1. PdTlPb6 in I4/m: DFT-r2SCAN net magnetic moment μ 0.0 μB/atom
2. cubic perovskite rubidium zinc fluoride: DFT-PBE net magnetic moment μ 0.0 μB/atom
3. KYbO₂ in I4̄2d: DFT-r2SCAN net magnetic moment μ 0.2 μB/atom; vs experiment: KYbO2 (R-3m): saturation moment per atom = 0.3675 μB (powder, 0.54 K, pulsed-field magnetization)
4. U5BC2 in R-3m: DFT-r2SCAN net magnetic moment μ 0.0 μB/atom
5. Lu3Ir2 in R-3: DFT-r2SCAN net magnetic moment μ 0.0 μB/atom
6. Ba₃Ta₆Si₄O₂₆ in P6̄2m: DFT-r2SCAN net magnetic moment μ 0.0 μB/atom
7. MnIr₃Si₂ in P2₁/m: DFT-r2SCAN net magnetic moment μ 0.0 μB/atom
8. Na2BaO2 in C2/c: DFT-HSE06 net magnetic moment μ 0.0 μB/atom
9. CsAlGeSi₄ in Ama2: DFT-r2SCAN net magnetic moment μ 0.0 μB/atom
10. Cd₂Ni₃F₁₅ in P1: r2SCAN+U (remark: the magnetic order is undecided) net magnetic moment μ 0.1 μB/atom
11. sulvanite Cu₃NbTe₄: r2SCAN+rVV10 net magnetic moment μ 0.0 μB/atom
12. Tl4ZrO4 in P42/m: r2SCAN+rVV10 net magnetic moment μ 0.0 μB/atom
13. Sc2Pd3Sn3 in P63/mcm: DFT-r2SCAN net magnetic moment μ 0.0 μB/atom
14. NaLaTe4 in P4/nbm: DFT-r2SCAN net magnetic moment μ 0.0 μB/atom
15. KLi3PbO4 in P-1: DFT-r2SCAN net magnetic moment μ 0.0 μB/atom
16. copper(II) chloride in I4̄2d: DFT-r2SCAN net magnetic moment μ 0.0 μB/atom